Simulation summary

rhombohedral Sc₂Ni₃Sn₂ (R3m); r2SCAN; theoretical Eg 0.00 eV
PrNiGe (I41md); PBEsol; atomic volume 19.9 Å^3/atom
tetragonal LiPb₂Se₆ (001) surface (I4/mcm), alternative termination; r²SCAN+rVV10; E_surf 0.40 J/m^2
BaMgGe (P4/nmm); r2SCAN; net magnetization 0.00 μ_B/atom
Cu/Co3/Ru2; spin-polarised PBEsol; E_vac − EF 5.26 eV
PbCd2TiO6 (R3), (0001) surface; r²SCAN+rVV10; semi-local DFT ionization potential (IP) 6.19 eV; electron affinity χ from a semilocal functional 4.67 eV
Al5As4P (Cmc21), interstitial H; the study of a defect (r²SCAN, against HSE06's band edges); defect formation energy E_f (EF at midgap, most favorable chemical potentials) 1.78 eV
3C-SiC (thickness 6 µm, doping 1e16 cm⁻³); PBEsol; ΔE vs. binaries 0.0 meV atom⁻¹
orthorhombic CaGa (150) surface (Cmcm); r²SCAN+rVV10; electron work function 2.93 eV
cubic LaMgPd₂ (Fm3̄m); r2SCAN; atomic volume 21.2 Å^3/atom
hexagonal CsPd₂Pb₃ (P6̄m2); r²SCAN+rVV10; net magnetization 0.00 μ_B/atom
0.6 µm of AlAs, doped to 2e15 cm⁻³; VASP (mBJ) (remark: an upper limit); log₁₀ J_tun at breakdown -20 A/cm²
PtS6Cl2 (P21/c); vdW-DF3-opt2; theoretical density 3.23 g/cm3; energy relative to the most stable decomposition products 85 meV atom⁻¹
NV⁻ defect with cap-site Ge and side-site Ge in diamond strained by (+2%, +2%, +2%); our DFT code (r²SCAN); ZPL position 1.726 eV; S (Huang-Rhys factor) 2.32; Stark-effect dipole Δpz 2.38 D
(Li, Cd)-codoped CuI (10^15.1 and 10^15 cm⁻³, respectively) grown at 285 °C and an anion share of 1; HSE (33% exact exchange) with PBEsol spin-orbit shift; acceptor level above the valence band maximum 0.150 eV
monoclinic Na₂ZrS₃ (C2/m); r2SCAN; net magnetization 0.00 μ_B/atom
monoclinic Li₄Ca₂MgSi₂N₆ (C2/m); PET-MAD corrected by r²SCAN, by classical dynamics; activation energy of lithium self-diffusion with 2% vacancies on the lithium sublattice from molecular dynamics with a DFT-corrected interatomic potential 0.28 eV
4H-AlN drift region 20 µm thick with a doping level of 4 × 10¹⁵ cm⁻³; PBEsol; ΔE vs. binaries 12.0 meV atom⁻¹
KYTiO4 (P-421m); HSE06; theoretical smallest direct band-gap energy Eg,dir 4.16 eV
orthorhombic Cs₂Zr₁₁NbTe₈ (001) surface (Cmmm); r2SCAN; E_surf 0.21 J/m^2
⅔ H + ⅓ CF3 on diamond (111) at −2.5% strain; our DFT code (LDA) (remark: counted from the hydrogen-terminated face); induced surface stress -4.74 N/m
tetragonal ThCu₂Sn₂ (P4/nmm); r2SCAN; atomic volume 20.8 Å^3/atom
rhombohedral Sr₅ZrTi₄O₁₅ (R3̄m); r²SCAN+rVV10; theoretical Eg 2.45 eV; vs measured: SrTi0.8Zr0.2O3 (alloy, Pm-3m): band gap 3.19 eV (nanostructure, UV-visible absorption onset)
tetragonal La₂Cu₂In (P4/mbm); r2SCAN; theoretical density 7.11 g/cm3; energy relative to the most stable decomposition products 2 meV atom⁻¹; atomisation energy per atom 3.98 eV per atom; total DOS at the Fermi energy 0.69 per eV per atom